DFT results

At the GGA-PBEsol level, monoclinic NaOH (#11) (remark: without LO-TO splitting) shows a highest zone-center phonon frequency of 3673 cm-1. At the PET-OMat-S (machine-learned potential) level, VMnZn (Ama2) (remark: without LO-TO splitting) shows a highest zone-center phonon frequency of 343 cm-1. According to PET-OMat-S (machine-learned potential), hexagonal Co4ZnPb (#187) (remark: without LO-TO splitting) has a highest zone-center phonon frequency of 253 cm-1. When CdTe (F-43m) is measured, the highest zone-centre phonon is 141 cm⁻¹ (Raman scattering). At the PBEsol+D3(BJ) level, sphalerite-type CdTe (remark: without LO-TO splitting) shows a highest zone-center phonon frequency of 157 cm-1. According to MACE-MPA-0 (machine-learned potential), cubic PbSrHfTiO6 (#216) (remark: without LO-TO splitting) has a highest zone-center phonon frequency of 796 cm-1. At the PET-OMat-S (machine-learned potential) level, trigonal InGa2BAs4 (#156) (remark: without LO-TO splitting) shows a highest zone-center phonon frequency of 576 cm-1. In experiments on unstrained Sb2SeTe2 (rhombohedral tetradymite-type, R-3m), the highest zone-centre phonon is 168 cm⁻¹ (300 K, polarised micro-Raman). According to PBE+D3(BJ), tetradymite-type Sb2SeTe2 (#166) (sheared by +1.5% between the [11-20] and [0001] axes) (remark: without LO-TO splitting) has a highest zone-center phonon frequency of 180 cm-1. According to GGA-PBEsol, trigonal In4PAs2Sb (#156) (remark: without LO-TO splitting) has a highest zone-center phonon frequency of 298 cm-1.